DFT results

When a (100) slab of MgAg$_{3}$ZnGa (space group P2$_{1}$/m, #11) (22.2 Å slab) is calculated with r2SCAN-L (remark: doubtful: it includes the strain energy of another functional's geometry), the surface formation energy is 0.91 J/m2.

When SrMgPt2Sn (space group I-4m2) is calculated with TM, the calculated band-gap energy is 0.00 eV.

When a neutral missing O atom (VO) (2-fold site) in K$_{3}$Mn$_{2}$O$_{8}$ (space group R$\bar{3}$m, #166) (26-atom host supercell) is calculated with r2SCAN+rVV10, the density of states within about 0.4 eV of the Fermi energy is 0.387 states/eV per atom, the spin polarization near E$_{F}$ is 98.03 %, the cell spin magnetic moment is 4 μ_B and the largest atomic spin magnetic moment is 1.819 μ_B.

We ran r²SCAN on CoRu$_{3}$Ag$_{6}$Cu$_{6}$ (space group Pm, #6) and found that its magnetic moment per atom is 0.34 μB/atom.

We ran PET-OMat-S (machine-learned potential) on PdNi$_{2}$Ge$_{2}$ (space group Pm, #6) and found that its frequency of the lowest Γ-point optical mode (negative values denote imaginary frequencies) is 75.44 cm-1.

When a neutral missing Al atom (VAl) (site 3 of 3) in Nb$_{2}$MoAl$_{3}$N$_{6}$ (space group P3m1, #156) (48-atom supercell, elemental reference states) is calculated with HSE (remark: doubtful: it includes the strain energy of another functional's geometry), the E$_{form}$ is 6.23 eV.

When a (11$\bar{2}$0) slab of CaLa$_{2}$Ir (space group R$\bar{3}$m, #166) (8.3 Å slab) is calculated with PET-OMAD-S (machine-learned potential), the surface formation energy is 0.75 J/m2.

Measurements on MoNi4 (I4/m) find a volume of 11.66 Å³/atom (diffraction). We ran HISS on MoNi$_{4}$ (space group I4/m, #87) and found that its mean atomic volume is 11.1 Å3/atom.